HfAs [Cmcm]
functional: GGA-PBEsol
heat of formation: -1.0 eV/atom

Zr₃Ti₃Ge₂P [P6̄2m]
functional: LAK
average DOS within approximately ±0.4 eV of the Fermi level: 0.408 states/eV per atom

dichromium boride [Fddd]
functional: WC
computed E_gap: 0.0 eV
measured: band gap 0 eV (a metal, no gap)

(110) Ca₂MgWN₄ surface [Pmn2₁], 9.5-Å-thick slab
functional: HSE06
E_vac − E_CBM: 1.3 eV

Y₃Fe₄Si₄ [I4̄3m], neutral antisite Y on the Fe sublattice, 33-atom supercell, referenced to the pure elements
functional: PET-OMat-S (machine-learned potential)
formation energy: 3.6 eV

In₂GaTe₂Se [Imm2]
functional: GGA-PBEsol
heat of formation: -0.3 eV/atom

Ru6NiAl7 [R-3], Si substituting for Al (next to 1 Ni and 7 Ru), 1 in 14
functional: GGA-PBEsol
substitution energy: -0.6 eV

AcBr₂I [Cmcm]
functional: LDA
direction-averaged optical dielectric constant: 4.662
static refractive index n(0) averaged over directions: 2.159

ZrSn₂O₆ [P3̄1m], substitutional Hf impurity at the Zr site, 1/6 substitution
functional: HSE06
computed largest eigenvalue gap in the neighborhood of the Fermi level: 5.070 eV
computed E_gap (HOMO-LUMO): 5.070 eV

AlB4P3Sb2 [R3m]
functional: HSE06
computed E_gap: 0.9 eV

Pb4Sn4S4TeSe3 [Cm]
functional: r²SCAN
effective mass of electrons: 0.15 m₀

monoclinic Pt₃Si
functional: r²SCAN
computed E_gap: 0.0 eV

AgBrCl [P2₁/m]
functional: OFR2
average DOS within approximately ±0.2 eV of the Fermi level: 0.755 states/eV per atom

Ta2MoS5Se, neutral Ta vacancy in a sheet, 36-atom cell
functional: GAM
remark: doubtful
WF: 5.6 eV

LiAc2FeO6 [Fm-3m], neutral Li-on-Fe antisite, 40-atom cell
functional: r²SCAN
remark: not the ground state
mean outward NN displacement Δr around the defect: 0.106 Å
greatest distance moved by any host atom: 0.106 Å

wolframite-type indium vanadate [P2/c], substitutional Y impurity at the In site, 1/4 substitution
functional: GGA-PBEsol
substitution energy: -5.5 eV

pentamolybdenum trisilicide [C2/c], substitutional Hf impurity at the Mo site (15-fold site), 1/20 substitution
functional: SOGGA
substitution energy: -0.6 eV

NbVS₅ [P2₁/m]
functional: r2SCAN+D3(BJ)
cell parameter a: 8.737 Å
unit cell dimension b: 3.313 Å
c lattice constant: 9.769 Å

AgInSnTe₄ [I4̄], substitutional As impurity at the Te site, 1/20 substitution
functional: HSE06
computed largest eigenvalue gap in the neighborhood of the Fermi level: 1.159 eV
computed E_gap (HOMO-LUMO): 0.000 eV

Zr₃Ru₂Si₄ [C2/m]
functional: mBEEF
average DOS within approximately ±0.2 eV of the Fermi level: 0.443 states/eV per atom

Sr4PbS5 [I4/mmm], (100) surface, 4.2 Å film
functional: GGA-PBEsol
ionization energy: 4.6 eV

BaSi₄O₉ [P6̄c2], substitutional Au impurity at the Si site (6-fold site), 1/8 substitution
functional: HSE06
cell parameter a: 6.635 Å
c lattice constant: 9.663 Å
average bond length at the dopant site (6 nearest neighbors): 2.055 Å
lattice volume change on a per-atom basis: 6.689 %

Y2PtSi3 [P6/mmm], As substituting for Si, 1 in 12
functional: HISS+SOC
average DOS within approximately ±0.4 eV of the Fermi level: 0.243 states/eV per atom

TiNb₂Ru₃ [P4/mmm]
functional: GGA-PBEsol
heat of formation: -0.4 eV/atom

RuCoNi2 [P-6m2], (11-20) surface, 3.8 Å film
functional: HISS
remark: doubtful: the run may have ended in a false, metastable or unconverged electronic or spin state
WF: 4.1 eV

Ba2ScPd4Sb3 [C222], La substituting for Ba, 1 in 6
functional: r²SCAN
cell parameter a: 6.533 Å
unit cell dimension b: 6.545 Å
c lattice constant: 11.20 Å
average bond length at the dopant site (16 nearest neighbors): 3.551 Å
lattice volume change on a per-atom basis: -1.060 %

CmPd₃ [Pm3̄m]
functional: r2SCAN+SOC
remark: not the ground state
average DOS within approximately ±0.2 eV of the Fermi level: 0.352 states/eV per atom
highest spin magnetic moment among all atomic sites: 6.576 μ_B
maximum absolute local orbital moment: 0.214 μ_B

manganese aluminum [Pm3̄m], substitutional W impurity at the Al site, doped with 25% tungsten
functional: OFR2
average DOS within approximately ±0.4 eV of the Fermi level: 0.680 states/eV per atom
spin polarization near the Fermi level: -87.60 %
total magnetization of the cell: 5 μ_B
highest spin magnetic moment among all atomic sites: 1.374 μ_B

NaLiWO₄ [R3]
functional: r²SCAN
V/N: 16 A^3/atom

CaNi₄B [P6/mmm], substitutional C impurity at the B site, 1/6 substitution
functional: HSE06
remark: doubtful: it includes the strain energy of another functional's geometry
substitution energy: 0.9 eV

LaSeCl [Pnma]
functional: PBE0-1/3
computed largest eigenvalue gap in the neighborhood of the Fermi level: 3.364 eV
computed E_gap (HOMO-LUMO): 3.364 eV

Mo₂Sb₃ [C2/m], substitutional Cd impurity at the Sb site (site 3 of 3), 1/18 substitution
functional: HSE06
remark: doubtful: it includes the strain energy of another functional's geometry
substitution energy: 1.0 eV